{"formula": "L12 Pd3Lu", "xc": "PET-OMAD-S (machine-learned potential)", "remark": "without LO-TO splitting", "highest zone-center phonon [cm⁻¹]": 169}
{"formula": "LuN", "sg": "Fm-3m", "observed": "volume = 13.53 Å³/atom (diffraction)", "xc": "DFT-r2SCAN", "volume [Å³ per atom]": 13}